First-principles data

r²SCAN gives CsNbF6 [R-3] (remark: doubtful) a mean electron effective mass of 7.12 m_e.
GGA-PBEsol gives SrGaSiH [P3m1] (-1% biaxial strain in the (0001) plane) a lattice constant a of 4.108 Å, a lattice constant c of 4.878 Å, a density of 4.343 g/cm³, a shortest distance from Sr to its first shell of neighbours of 2.411 Å, a longest distance from Sr to its first shell of neighbours of 2.411 Å and a strain normal to the (0001) plane of 0.771 %. As measured, unstrained SrGaSiH (P3m1) has a = 4.188, c = 5.003 Å (diffraction).
LDA+SOC gives InBPSb [R3m] (-1.5% biaxial strain in the (0001) plane) (remark: doubtful: the gap is so narrow that the bands may be crossed or inverted) a calculated smallest direct gap of 0.661 eV.
GGA-PBEsol predicts that ruthenium silicide (Ru$_{2}$Si) [P-62m] (remark: without LO-TO splitting) has a highest zone-center phonon frequency of 472 cm-1.
GGA-PBEsol gives Pd [Fm-3m] an elastic constant C44 of 75.84 GPa, a Drude plasma energy (mean over directions) of 7.460 eV, a resistivity times mean free path, ρλ (mean over directions) of 4.076 10⁻¹⁶ Ω m², a Poisson's ratio (Hill average) of 0.380, a longitudinal speed of sound in a polycrystal of 4.758 km/s and a transverse speed of sound in a polycrystal of 2.094 km/s. When it is measured, the C44 is 71.7 GPa (fcc, 298 K), the plasma energy is 5.5 eV, the Poisson's ratio is 0.39 (polycrystal, 295 K), the longitudinal speed of sound is 4540 m/s (fcc, 293 K) and the transverse speed of sound is 1900 m/s (fcc).
MACE-MPA-0 (machine-learned potential) predicts that alpha-Sn [Fd-3m] (-1.5% biaxial strain in the (001) plane) has an energy relative to the unstrained cell of 2.153 meV/atom and a mean in-plane stress, positive in tension of -0.648 GPa.
RPBE gives L12 Cu$_{3}$Pt (+2.4% uniaxial strain along [001], other dimensions held) a density of states within about 0.2 eV of the Fermi level of 0.387 states/eV per atom, a mean Fermi velocity of 5.846 10⁵ m/s, an energy relative to the unstrained cell of 4.966 meV/atom and a uniaxial stress, positive in tension of 4.638 GPa.
revPBE predicts that niobium antimonide (Nb$_{3}$Sb) [Pm-3n] has a volume of 18.9 Å³/atom. Experiment gives it a volume of 18.24 Å³/atom (diffraction).
GGA-PBEsol predicts that rutile GeO2 [P42/mnm] (+1.5% biaxial strain in the (001) plane) has a strain normal to the (001) plane of -0.883 %.
GGA-PBEsol predicts that NbMoN2 [Imm2] has a volume of 10.3 Å³/atom.
GW (G0W0@PBE) gives indium aluminum phosphide (InAlP$_{2}$) [P3m1] a calculated band gap of 2.13 eV. When In0.5Al0.5P (zincblende random alloy, F-43m) is measured, the smallest direct gap is 2.6 eV (film, low-temperature optical absorption).
GGA-PBE gives antifluorite Rb$_{2}$S [Fm-3m] (+0.8% biaxial strain in the (001) plane) (remark: doubtful) a hole mass (harmonic mean over directions) of 2.941 m_e.
SevenNet-0 (machine-learned potential) predicts that the Zr-V compound ZrV [Pm-3m] has a volume of 18.3 Å³/atom.
GGA-PBE predicts that antifluorite Be$_{2}$C (+0.8% biaxial strain in the (001) plane) has an energy relative to the unstrained cell of 1.216 meV/atom and a mean in-plane stress, positive in tension of 4.542 GPa.
PET-OMAD-S (machine-learned potential) gives β-BeO a mean lattice thermal conductivity at 300 K of 181.6 W/(m K), a lattice thermal conductivity across the c axis at 300 K of 146.9 W/(m K), a lattice thermal conductivity along the c axis at 300 K of 250.8 W/(m K) and a mean lattice thermal conductivity at 300 K with a single isotope of each element of 183.0 W/(m K). In the lab, BeO (bromellite, P63mc) shows a thermal conductivity of 370 W/(m K) (in the basal plane). In the lab, BeO (wurtzite, P63mc) shows a thermal conductivity of 250 W/(m K) (ceramic) and a thermal conductivity of 260 W/(m K).
GGA-PBEsol gives AlB2-type TaB$_{2}$ [P6/mmm] (at 2 GPa) a resistivity times mean free path, ρλ (in the basal plane) of 5.735 10⁻¹⁶ Ω m² and a resistivity times mean free path, ρλ (along c) of 5.529 10⁻¹⁶ Ω m².
GGA-PBEsol gives zirconium tungsten carbide (ZrWC) [P3m1] a resistivity times mean free path, ρλ (mean over directions) of 31.45 10⁻¹⁶ Ω m², a resistivity times mean free path, ρλ (in the basal plane) of 31.52 10⁻¹⁶ Ω m², a resistivity times mean free path, ρλ (along c) of 31.29 10⁻¹⁶ Ω m², a Poisson's ratio (Hill average) of 0.366, a longitudinal speed of sound in a polycrystal of 5.342 km/s and a transverse speed of sound in a polycrystal of 2.453 km/s.
r²SCAN predicts that AlB2-type YB2 [P6/mmm] has a lowest optical phonon at the zone centre (negative if imaginary) of 351.5 cm⁻¹.
GGA-PBEsol predicts that AlB2-type ZrB$_{2}$ [P6/mmm] has a density of states within about 0.2 eV of the Fermi level of 0.102 states/eV per atom, a Drude plasma energy (mean over directions) of 4.431 eV, a Drude plasma energy (in the basal plane) of 4.524 eV, a Drude plasma energy (along c) of 4.240 eV, a resistivity times mean free path, ρλ (mean over directions) of 23.04 10⁻¹⁶ Ω m² and a resistivity times mean free path, ρλ (in the basal plane) of 21.98 10⁻¹⁶ Ω m².
GGA-PBEsol gives rock-salt SrS [Fm-3m] (remark: without LO-TO splitting) a highest zone-center phonon frequency of 185 cm-1. In experiments on it, the zone-centre TO phonon is 194 cm⁻¹ (NaCl type).
GW (G0W0@PBEsol) gives BaMg2Sb2 [P-3m1] a calculated smallest direct gap of 2.170 eV.
GW (G0W0@PBE) gives antifluorite K$_{2}$S (at 2 GPa) a calculated band gap of 4.41 eV.
GGA-PBEsol gives cadmium arsenide (CdAs$_{2}$) [I4$_{1}$22] (-2.4% biaxial strain in the (001) plane, other dimensions held) a calculated band gap of 0.15 eV. In experiments on unstrained CdAs2 (tetragonal, I4122), the band gap is 1.0 eV.
PET-OMat-S (machine-learned potential) gives GaAl3Sb4 [P3m1] a volume of 30.2 Å³/atom.